SrPd2As2 in I4/mmm, #139, +3% biaxial strain in the (001) plane; DFT-r2SCAN; V/N: 21 Å³ per atom
zinc-blende CdSe in F-43m; DFT-HSE06; theoretical direct gap E_g,dir: 1.234 eV [experiment: band gap = 1.7 eV (zincblende, 300 K)]
Sr2TiMnO6 in P4/mmm, #123, at 4 GPa; PBE+U (remark: not the ground state); total magnetic moment per atom: 0.3 Bohr magnetons per atom
InBPSb in R3m, #160; DFT-PBE; lowest zone-center optical phonon frequency (negative if imaginary): 65.45 cm^-1
Pa3Sb4 in I-43d, #220; DFT-r2SCAN; lattice constant a: 9.145 Å; mass per unit volume: 10.25 g cm⁻³; mean nearest-neighbor separation: 3.123 Å; shortest bond length from Sb to its first coordination sphere: 3.123 Å; distance from Sb to its farthest first-shell neighbor: 3.445 Å
Cd7ZnS8 in P3m1, #156, +0.8% biaxial strain in the (11-20) plane; DFT-PBEsol; electron band mass: 0.12 mₑ
anatase-type ZrO2 in I41/amd, -2% biaxial strain in the (110) plane; DFT (LDA); V/N: 14 Å³ per atom [experiment: unstrained ZrO2 (P21/c): volume = 11.70 Å³/atom (diffraction)]
Cu3Mg3P4 in P-43m, #215; DFT-PBEsol; mass per unit volume: 3.680 g cm⁻³; mean nearest-neighbor separation: 2.397 Å; lattice constant a: 5.592 Å; average distance from the Mg site to its 8 nearest neighbors: 2.682 Å
InLiO in P4/mmm, #123, +0.5% biaxial strain in the (001) plane; DFT-PBE; density of electronic states g(E) within roughly 0.2 eV on either side of the Fermi level: 0.161 states/eV per atom; energy difference ΔE with respect to the unstrained lattice: 0.300 meV per atom; average of the two in-plane principal stresses (tension taken as positive): 0.667 GPa
Lu2ScTl9 in P-3m1, #164; DFT-PBE; mass per unit volume: 11.65 g cm⁻³; mean nearest-neighbor separation: 3.328 Å; lattice constant a: 6.685 Å; c-axis lattice parameter: 8.226 Å; average distance from the Tl site to its 12 nearest neighbors: 3.348 Å
WMoSi4 in C2/m, +4.5% shear strain between [001] and [010]; PW91; density of electronic states g(E) within roughly 0.2 eV on either side of the Fermi level: 0.082 states/eV per atom
Fe2CoNi5 in Pmmm, #47, -1.6% biaxial strain in the (100) plane; DFT-PBEsol; lattice constant a: 3.533 Å; unit-cell parameter b: 3.467 Å; c-axis lattice parameter: 6.822 Å; mass per unit volume: 9.222 g cm⁻³; mean nearest-neighbor separation: 2.428 Å; shortest bond length from Fe to its first coordination sphere: 2.421 Å
trirutile NiTa2O6, spins alternating (001) planes; revTPSS; maximum site-projected spin moment: 1.578 μB [experiment: NiTa2O6 (P42/mnm): ordered moment = 1.6 μB (for Ni, 1.5 K, neutron powder diffraction)]
KLaHfO4 in P4/nmm, #129; DFT-PBEsol (remark: doubtful); harmonic mean of the directional hole effective masses: 6.230 mₑ
MnP-type PtSi, -1% uniaxial strain along [010]; DFT-PBE; density of electronic states g(E) within roughly 0.2 eV on either side of the Fermi level: 0.247 states/eV per atom; energy difference ΔE with respect to the unstrained lattice: 0.843 meV per atom; uniaxial stress σ (positive in tension): -1.602 GPa
MgAl2S2Se2 in R-3m, #166; DFT-HSE06; theoretical energy band gap: 3.4 eV